At the r²SCAN+SOC level, Hf₃NbN₄ (No. 187) shows a cell volume per atom of 11 A^3/atom.
At the DFT-PBEsol level, Y₂ZnC (No. 194) shows a cell volume per atom of 20 A^3/atom.
At the DFT (r2SCAN) level, InAlPAs (No. 26) shows a cell volume per atom of 24 A^3/atom.
At the DFT-PBEsol level, Mg₅HgO₆ (No. 164) shows a cell volume per atom of 10 A^3/atom.
According to SevenNet-0 (machine-learned potential), GdAgO₂ (No. 166) has a cell volume per atom of 18 A^3/atom.
At the DFT (r2SCAN) level, ZrVSn (No. 129) shows a cell volume per atom of 20 A^3/atom.
According to r²SCAN+rVV10, Cu₂MoBr₆ (No. 148) has a cell volume per atom of 25 A^3/atom.
According to r²SCAN+rVV10, Hf2ZrTi3N6 (C2/m) has a cell volume per atom of 11 A^3/atom.
At the SevenNet-l3i5 (machine-learned potential) level, Ge₆Se₂Te₃S (No. 5) shows a cell volume per atom of 26 A^3/atom.
At the DFT-PBEsol level, CsAuC2 (P4/mmm) shows a cell volume per atom of 29 A^3/atom.
At the DFT-PBEsol level, TaWMo₂N₄ (No. 25) shows a cell volume per atom of 10 A^3/atom.
At the DFT-PBEsol level, NaLiBe₂Sb₂ (No. 12) shows a cell volume per atom of 19 A^3/atom.
According to DFT (r2SCAN), Rb₄NaH₅ (No. 166) has a cell volume per atom of 24 A^3/atom.
According to DFT (r2SCAN), Cu2InGaTe4 (I-42m) has a cell volume per atom of 29 A^3/atom.
At the DFT-PBEsol level, Ta₂Au₃ (No. 69) shows a cell volume per atom of 17 A^3/atom.
According to MS1, Sc₂Ni₂Si (No. 71) ((001) in-plane biaxial strain of -2.25%) has a cell volume per atom of 15 A^3/atom.
At the vdW-DF2 level, Al2NP (P3m1) (-0.5% biaxial strain in the (0001) plane) shows a cell volume per atom of 16 A^3/atom.
According to PET-OMAD-S (machine-learned potential), BaMgNa2V2O8 (P-3) has a cell volume per atom of 13 A^3/atom.
At the DFT-PBEsol level, CuNi₂Co (No. 123) shows a cell volume per atom of 11 A^3/atom.
According to PET-OMAD-S (machine-learned potential), A15 Cr₃Ge has a cell volume per atom of 12 A^3/atom.
At the PET-MAD-S 1.6 (machine-learned potential) level, Pb2Zn2BiSbF2 (P4mm) shows a cell volume per atom of 22 A^3/atom.
At the DFT (LDA) level, Zr₂CN (No. 51) shows a cell volume per atom of 12 A^3/atom.
According to DFT-PBEsol, In₄Al₂NSbAs₄ (No. 6) (ε_[100] = +0.5%, uniaxial) has a cell volume per atom of 25 A^3/atom.
According to DFT (r2SCAN), Mn₃AsTe₄ (No. 121) (remark: not the ground state) has a cell volume per atom of 33 A^3/atom.
At the DFT (r2SCAN) level, Si₄Se₅SO₂ (No. 5) shows a cell volume per atom of 23 A^3/atom.
At the DFT (r2SCAN) level, YZn₂Al₂ (No. 69) shows a cell volume per atom of 18 A^3/atom.
According to rev-vdW-DF2, ruthenium(VIII) oxide (RuO₄) (No. 15) (pressure: 6 GPa) has a cell volume per atom of 12 A^3/atom.
At the EAM (force field) level, Zr₂CoNi (No. 11) ((001) in-plane biaxial strain of +0.5%) (remark: doubtful: it relaxed to a cell whose proportions differ from the given one's by over 8%) shows a cell volume per atom of 16 A^3/atom.
At the DFT (r2SCAN) level, RuAl₂ (No. 139) (ε_[001] = +0.75%, uniaxial) shows a cell volume per atom of 14 A^3/atom.
At the DFT (r2SCAN) level, B1 magnesium telluride (pressure: 2 GPa) shows a cell volume per atom of 25 A^3/atom. Experimentally, MgTe (P63mc) at ambient pressure has a volume of 33.00 Å³/atom (diffraction).
According to DFT (r2SCAN), Si4CGe3 (Amm2) (at 9 GPa) has a cell volume per atom of 17 A^3/atom.
According to WC, magnesia (MgO) has a cell volume per atom of 9 A^3/atom. In experiments on MgO (Fm-3m), the volume is 9.35 Å³/atom (300 K, diffraction).